Computed values

* Al1 B1 N2 (Cm): DFT (PBEsol) lattice constant a 11.41 Å, lattice constant b 2.705 Å, lattice constant c 8.789 Å, density 2.988 g/cm³, mean distance to the nearest neighbour 1.605 Å, β of the conventional cell 126.0 °
* Mo1 S4 Se4 W3 (Pm): PBE+D3(BJ) lattice constant a 5.563 Å, lattice constant b 3.216 Å, lattice constant c 12.49 Å, density 8.109 g/cm³, mean distance to the nearest neighbour 2.446 Å, β of the conventional cell 90.05 °
* cubic CsSnBr3 (Pm-3m): r2SCAN meta-GGA lattice constant a 5.842 Å, density 4.093 g/cm³, mean distance to the nearest neighbour 3.163 Å [measured: a = 5.803 Å (cubic perovskite, 300 K, powder XRD)]
* Mg3ZnO4 (R-3m): DFT (PBE) lattice constant a 3.022 Å, lattice constant c 29.55 Å, density 4.313 g/cm³, mean distance to the nearest neighbour 2.127 Å, shortest distance from Zn to another atom 2.166 Å
* PbCdS2 (P3m1), at 4.5 GPa: DFT (PBE) lattice constant a 4.091 Å, lattice constant c 7.689 Å, density 5.717 g/cm³, mean distance to the nearest neighbour 2.566 Å, shortest distance from S to its first shell of neighbours 2.496 Å, longest distance from S to its first shell of neighbours 2.732 Å
* C1 Ge1 Si2 (P-4m2), +2% uniaxial strain parallel to [110]: r2SCAN meta-GGA lattice constant a 3.512 Å, lattice constant c 9.880 Å, density 3.838 g/cm³, mean distance to the nearest neighbour 2.116 Å, shortest distance from Ge to its first shell of neighbours 2.295 Å, longest distance from Ge to its first shell of neighbours 2.308 Å
* Co1 Ge1 Ni1 Si1 (Pmc2_1), -1.5% uniaxial strain parallel to [010]: DFT (PBEsol) lattice constant a 3.271 Å, lattice constant b 5.734 Å, lattice constant c 5.208 Å, density 7.423 g/cm³, mean distance to the nearest neighbour 2.280 Å, shortest distance from Ni to its first shell of neighbours 2.266 Å
* TiZr2TaSi4 (Pmmm): DFT (PBEsol) lattice constant a 3.716 Å, lattice constant b 4.562 Å, lattice constant c 7.598 Å, density 6.749 g/cm³, mean distance to the nearest neighbour 2.624 Å
* W3MoC4 (Amm2), +0.75% uniaxial strain along [100]: DFT (PBE) lattice constant a 2.944 Å, lattice constant b 5.679 Å, lattice constant c 10.09 Å, density 13.70 g/cm³, mean distance to the nearest neighbour 2.202 Å, shortest distance from W to its first shell of neighbours 2.198 Å
* LaLuO3 (Pnma), +1.6% biaxial strain in the (010) plane: DFT (PBEsol) lattice constant a 6.075 Å, lattice constant b 8.200 Å, lattice constant c 5.876 Å, density 8.211 g/cm³, mean distance to the nearest neighbour 2.240 Å, shortest distance from La to its first shell of neighbours 2.360 Å
* Ba2 O6 Sn1 Zr1 (P4/mmm), biaxial ε∥ = -1.2%, (001) plane: DFT (PBE) lattice constant a 4.163 Å, lattice constant c 8.416 Å, density 6.611 g/cm³, mean distance to the nearest neighbour 2.254 Å, shortest distance from Sn to its first shell of neighbours 2.081 Å, longest distance from Sn to its first shell of neighbours 2.086 Å
* Nb1 O8 Ta1 Y2 (C2), biaxial ε∥ = -0.75%, (100) plane: DFT (PBEsol) lattice constant a 6.951 Å, lattice constant b 10.82 Å, lattice constant c 5.009 Å, density 6.708 g/cm³, mean distance to the nearest neighbour 1.958 Å, shortest distance from O to its first shell of neighbours 1.849 Å
* PbCd5Se6 (P3m1), +1.2% biaxial strain in the (0001) plane: DFT (PBE) lattice constant a 4.463 Å, lattice constant c 22.14 Å, density 5.403 g/cm³, mean distance to the nearest neighbour 2.721 Å, shortest distance from Pb to its first shell of neighbours 2.917 Å, longest distance from Pb to its first shell of neighbours 3.124 Å
* Y3Pd4 (R-3), at 2 GPa: DFT (PBE) lattice constant a 13.17 Å, lattice constant c 5.731 Å, density 8.014 g/cm³, mean distance to the nearest neighbour 2.856 Å, shortest distance from Y to its first shell of neighbours 2.854 Å, longest distance from Y to its first shell of neighbours 3.456 Å
* β-lithium sulfate (P2_1/c), -1% uniaxial strain parallel to [010]: DFT (PBE) lattice constant a 8.565 Å, lattice constant b 4.958 Å, lattice constant c 8.379 Å, density 2.155 g/cm³, mean distance to the nearest neighbour 1.619 Å, shortest distance from O to its first shell of neighbours 1.489 Å [measured: Li2SO4 (P21/c): a = 8.474 Å (diffraction, on the paper's own axes); unstrained Li2SO4 (P21/c): density = 2.22 g/cm³ (298 K)]
* CrI2 (P21), +1.5% biaxial strain in the (010) plane: r2SCAN+D3(BJ) lattice constant a 3.967 Å, lattice constant b 13.45 Å, lattice constant c 4.298 Å, density 4.978 g/cm³, mean distance to the nearest neighbour 2.752 Å, shortest distance from I to its first shell of neighbours 2.752 Å [measured: unstrained CrI2 (phase not stated): density = 5.1 g/cm³ (298 K)]
* antifluorite Mg2Sn (Fm-3m), at 2 GPa: DFT (PBEsol) lattice constant a 6.649 Å, density 3.782 g/cm³, mean distance to the nearest neighbour 2.879 Å, shortest distance from Sn to its first shell of neighbours 2.879 Å, longest distance from Sn to its first shell of neighbours 2.879 Å, change in volume -4.087 % [measured: Mg2Sn (antifluorite, Fm-3m) at ambient pressure: density = 3.6 g/cm³; Mg2Sn (fluorite type, Fm-3m) at ambient pressure: a = 6.77 Å]
* Al1 Au1 Mn2 (Pmmm), biaxial ε∥ = +0.75%, (001) plane: DFT (PBEsol) lattice constant a 2.823 Å, lattice constant b 3.731 Å, lattice constant c 5.393 Å, density 9.760 g/cm³, mean distance to the nearest neighbour 2.634 Å, shortest distance from Au to its first shell of neighbours 2.696 Å
* Ti2MoNbRu4 (Pmmm), -1.2% biaxial strain in the (100) plane: DFT (PBE) lattice constant a 3.072 Å, lattice constant b 5.996 Å, lattice constant c 6.425 Å, density 9.664 g/cm³, mean distance to the nearest neighbour 2.649 Å, shortest distance from Nb to its first shell of neighbours 2.749 Å
* TaWS2Se2 (P3m1), at 2 GPa: PBE+D3(BJ) lattice constant a 3.268 Å, lattice constant c 12.10 Å, density 8.708 g/cm³, mean distance to the nearest neighbour 2.472 Å, shortest distance from Se to its first shell of neighbours 2.539 Å, longest distance from Se to its first shell of neighbours 2.572 Å
* SnSi4C5 (P3m1), at 6 GPa: DFT (PBE) lattice constant a 3.160 Å, lattice constant c 13.02 Å, density 4.294 g/cm³, mean distance to the nearest neighbour 1.891 Å, shortest distance from Si to its first shell of neighbours 1.838 Å, longest distance from Si to its first shell of neighbours 1.925 Å
* C11b Cr2Al (I4/mmm), +2% uniaxial strain parallel to [110]: DFT (PBE) lattice constant a 2.979 Å, lattice constant c 8.588 Å, density 5.710 g/cm³, mean distance to the nearest neighbour 2.451 Å, shortest distance from Cr to its first shell of neighbours 2.368 Å, longest distance from Cr to its first shell of neighbours 2.412 Å [measured: unstrained Cr2Al (I4/mmm): density = 5.633 g/cm³ (X-ray); unstrained Cr2Al (MoSi2 type, I4/mmm): a = 3.01 Å]
* Ba2 O6 Ti1 Zr1 (P4/mmm): DFT (PBE) lattice constant a 4.143 Å, lattice constant c 8.214 Å, density 6.005 g/cm³, mean distance to the nearest neighbour 2.193 Å
* Cd4SSeTe2 (Pm), -1.5% biaxial strain in the (001) plane: DFT (PBEsol) lattice constant a 7.092 Å, lattice constant b 4.334 Å, lattice constant c 7.735 Å, density 5.699 g/cm³, mean distance to the nearest neighbour 2.613 Å, shortest distance from Te to its first shell of neighbours 2.748 Å